Calculated properties

crystal	space group	case	method	remark	result	experiment
La1 Se2 Tl1	P63/mmc	-	PET-OMAD-S (machine-learned potential)	-	c44 19.40 GPa; polycrystalline Poisson's ratio ν (Hill average) 0.376; polycrystalline longitudinal elastic wave velocity v_l 2.692 km/s; shear sound speed (polycrystalline) 1.198 km/s; Debye temperature derived from elastic moduli 128.5 K	-
Hf8 Pd1	I4/mmm	-	DFT (PBEsol)	-	mean atomic volume 20.6 Å³ per atom	-
F6 K2 Mn1 V1	Fm-3m	-	hybrid DFT (HSE06)	-	density ρ 3.394 g/cm3; avg. NN distance r_NN 2.253 Å; cell length a 8.356 Å; avg. NN distance at the K site (12 neighbors) 2.954 Å	-
Cu2 S2 Se2 Sn1 Zn1	P-421m	2/2 SL	DFT (r2SCAN)	-	average κ_L at room temperature 7.266 W/mK; κ_lat ⊥ c at room temperature 7.764 W/mK; c-axis κ_lat at room temperature 6.270 W/mK; average κ_L at room temperature (isotopically pure) 7.343 W/mK	-
FeCo4Pd	P3m1	on the lattice of FeCo4Ni	AM05	-	net magnetic moment μ 1.51 μ_B/atom	-
Ca1 Ga1 Si1 Zn2	I-4m2	-	DFT (PBEsol)	-	lowest zone-center optical phonon frequency (negative if imaginary) 84.81 cm^-1; phonon resistivity ρ_ph perpendicular to c at room temperature 10.21 μΩ·cm; phonon-limited resistivity along the c axis at room temperature 72.20 μΩ·cm; electron-phonon coupling strength λ 0.375; electron MFP at room temperature 11.59 nm	-
ordered CdS0.75Se0.25	Cm	-	hybrid DFT (HSE06)	-	mean atomic volume 26.3 Å³ per atom	-
Ba1 Ga2 Se6 Si1	P1	-	DSH	-	calculated bandgap energy 3.59 eV	Ba1 Ga2 Se6 Si1 (alloy, R3): band gap = 2.88 eV
CaZn3O4	Pm-3m	-	PET-OMAD-S (machine-learned potential)	-	Debye temperature derived from elastic moduli 569.7 K	-
Al1 Li1 O8 Te2	C2/m	-	DFT (r2SCAN)	-	average electron effective mass 0.46 mₑ	-
Hf1 Ta1 W3	I4mm	-	DFT (PBEsol)	-	density of electronic states g(E) within roughly 0.2 eV on either side of the Fermi level 0.837 states/eV per atom; isotropic shear modulus μ (Hill approximation) 87.73 GPa; Young's modulus (Voigt–Reuss–Hill average) 233.7 GPa; c11 373.2 GPa; c12 171.0 GPa; c13 164.8 GPa	-
PtN2O2	R-3m	+4.5% biaxial strain in the (0001) plane, other dimensions held	DFT (LDA)	-	calculated minimum direct band gap 1.752 eV	-
Al2 As3 Ga1	Imm2	under 3 GPa	DFT (r2SCAN)	without LO-TO splitting	highest phonon wavenumber at q = 0 (without LO–TO splitting) 380 cm^-1	-
CrNi5	P4/mmm	-	AM05	-	density of electronic states g(E) within roughly 0.2 eV on either side of the Fermi level 1.591 states/eV per atom; near-E_F spin polarization -49.66 %; maximum site-projected spin moment 0.608 μB	-
Al2 La2 Te1	R-3m	-	PET-MAD-S 1.6 (machine-learned potential)	without LO-TO splitting	highest phonon wavenumber at q = 0 (without LO–TO splitting) 340 cm^-1	-
ScNbO4	C2/c	-	optPBE-vdW	-	mean atomic volume 11.3 Å³ per atom	-
Al2 Cu1 Pd1 Ti2	C2/m	-	DFT (PBEsol)	-	K_0 141 GPa	-
K1 N2 P1	Fd-3m	-	DFT (r2SCAN)	-	average electron effective mass 0.48 mₑ	-
Mg1 Pb3 S5 Sn1	R3m	fixed Pb3CdSnS5 cell	LC-ωPBE	-	calculated minimum direct band gap 4.606 eV	-
Co1 Ga1 Mn2	F-43m	+3.6% biaxial strain in (001), no Poisson relaxation	hybrid DFT (HSE06)	doubtful	strain energy per atom 15.38 meV/atom; mean in-plane stress σ_∥ (positive = tensile) 4.799 GPa	-
brookite (titania)	-	[100]–[001] shear strain: +4.5%	r²SCAN+D3(BJ)-ATM	-	calculated minimum direct band gap 2.743 eV	unstrained TiO2 (brookite, Pbca): band gap = 3.1 eV
Al1 B1 S4 Zn1	I-4	-	B1WC	-	calculated minimum direct band gap 4.064 eV	-
Hf2 Nb1 Se6	R-3	-	DFT (LDA)	-	density of electronic states g(E) within roughly 0.2 eV on either side of the Fermi level 0.437 states/eV per atom	-
B2PAs	I-42d	-4.5% uniaxial strain along [110]	DFT (r2SCAN)	-	average lateral strain 0.513 %	-